We ran SevenNet-0 (machine-learned potential) on tetragonal O6 Ru1 Sn1 Sr2 (I4/m) (-0.8% uniaxial strain along [001]) and found that its energy difference ΔE with respect to the unstrained lattice is 0.464 meV atom⁻¹ and its σ (uniaxial, tension positive) is -1.411 GPa.
We ran PET-OMat-S (machine-learned potential) on trigonal hafnium molybdenum nitride (HfMoN<sub>2</sub>) (P-3m1, no. 164) ((0001) plane strained biaxially by +2%, remaining dimensions unchanged) and found that its energy difference ΔE with respect to the unstrained lattice is 13.63 meV atom⁻¹ and its ⟨σ<sub>∥</sub>⟩ (tension positive) is 9.415 GPa.
We ran r2SCAN on hexagonal cadmium indium arsenide (Cd<sub>2</sub>InAs) (P6<sub>3</sub>/mmc, no. 194) (under 2 GPa) and found that its DOS near E<sub>F</sub> (about ±0.2 eV) is 0.317 states/eV per atom.
When monoclinic indium gallium aluminum nitride (In<sub>2</sub>GaAlN<sub>4</sub>) (Cm, no. 8) is calculated with GW (G0W0@PBE), the calculated energy band gap is 1.35 eV.
When rhombohedral TaNbFe<sub>4</sub>In<sub>2</sub> intermetallic (R-3m, no. 166) ((0001)-plane biaxial strain: +2.4%) is calculated with PBE+SOC, the calculated energy band gap is 0.00 eV.
In experiments on BiFeO3 (R3c) at ambient pressure, the ordered moment is 3.75 μB (for Fe). When rhombohedral BiFeO<sub>3</sub> (R3c, no. 161) (under 1.5 GPa) is calculated with PBE, the highest spin moment of any atom is 3.691 μB.
Experiment gives unstrained Te (trigonal, P3121) a highest zone-centre phonon of 140 cm⁻¹ (300 K, Raman scattering). We ran PBE+D4 on t-Te ((0001)-plane biaxial strain: -1%) (remark: without LO-TO splitting) and found that its highest optical phonon frequency at Γ is 135 1/cm.
We ran CHGNet 0.3.0+D3(BJ) (machine-learned potential) on W3MoS8 (P-6m2) (+0.75% biaxial strain in the (0001) plane) and found that its V/N is 17.8 A^3/atom.